## ordered ZnS$_{0.6}$Se$_{0.4}$ in #160
PET-MAD-S 1.6 (machine-learned potential) results
atomic volume: 20.8 A^3/atom

## Hf$_{3}$Fe$_{2}$CoPt$_{6}$ in #12
DFT-PBEsol results
remark: doubtful: it relaxed to a cell whose proportions differ from the given one's by over 8%
atomic volume: 14.9 A^3/atom

## NbRuC in #156
PET-MAD-S 1.6 (machine-learned potential) results
atomic volume: 12.9 A^3/atom

## YTi$_{2}$N$_{3}$ in #139, pressurized to 1.5 GPa
rMS-RPBEl results
atomic volume: 11.3 A^3/atom

## YZrAs in #129
DFT (r2SCAN) results
atomic volume: 22.4 A^3/atom

## TlInBi$_{2}$S$_{4}$ in #166, 1/1 SL
hybrid DFT (HSE06) results
atomic volume: 26.9 A^3/atom

## Au2ZnGeTe4 in I-4
PET-OMat-S (machine-learned potential) results
atomic volume: 31.0 A^3/atom

## MgPbZnSe$_{3}$ in #156
MACE-MPA-0 (machine-learned potential) results
atomic volume: 29.6 A^3/atom

## BeCd2Zn2S5 in Imm2
DFT (r2SCAN) results
atomic volume: 20.6 A^3/atom

## Li$_{2}$TlI$_{3}$ in #115, pressurized to 4 GPa
AM05 results
atomic volume: 28.9 A^3/atom

## RbScZnBr$_{6}$ in #149
DFT-PBEsol results
atomic volume: 33.8 A^3/atom

## ZnBiS$_{2}$I in #12
DFT (r2SCAN) results
atomic volume: 25.2 A^3/atom

## CdSc$_{2}$SeTe$_{3}$ in #1
revM06 results
atomic volume: 35.0 A^3/atom

## CsRbTeF4Br2 in I-4m2
DFT-PBEsol results
atomic volume: 29.3 A^3/atom

## Y$_{3}$InN in #221
WC results
atomic volume: 21.5 A^3/atom

## CsLiGeF$_{6}$ in #149, biaxially strained by -1.5% in the (0001) plane
hybrid DFT (HSE06) results
atomic volume: 16.8 A^3/atom

## ordered Cd$_{0.5}$Mg$_{0.5}$S$_{0.25}$Se$_{0.75}$ in #156
DFT-PBEsol results
atomic volume: 26.2 A^3/atom

## ordered AlP$_{0.75}$As$_{0.25}$ in #115, biaxially strained by +2% in the (001) plane
hybrid DFT (HSE06) results
atomic volume: 21.4 A^3/atom

## ZrAuAl in #194, uniaxially strained by -3% along [11-20]
DFT (r2SCAN) results
atomic volume: 18.3 A^3/atom

## α-rhombohedral boron, biaxially strained by -1.2% in the (0001) plane
MACE-MPA-0+D3(BJ) (machine-learned potential) results
atomic volume: 6.8 A^3/atom
measured: unstrained B (R-3m): volume = 7.32 Å³/atom (diffraction)

## Zr$_{2}$NbC$_{2}$N in #164
OFR2 results
atomic volume: 12.0 A^3/atom

## AgLi$_{2}$LaP$_{2}$ in #164
PBEsol+D3(BJ) results
atomic volume: 16.8 A^3/atom

## Mo$_{4}$Pt$_{3}$Ag in #35
EAM (force field) results
atomic volume: 16.3 A^3/atom

## KCaI$_{3}$ (potassium calcium iodide) in #63
PET-OMat-S+D3(BJ) (machine-learned potential) results
atomic volume: 39.0 A^3/atom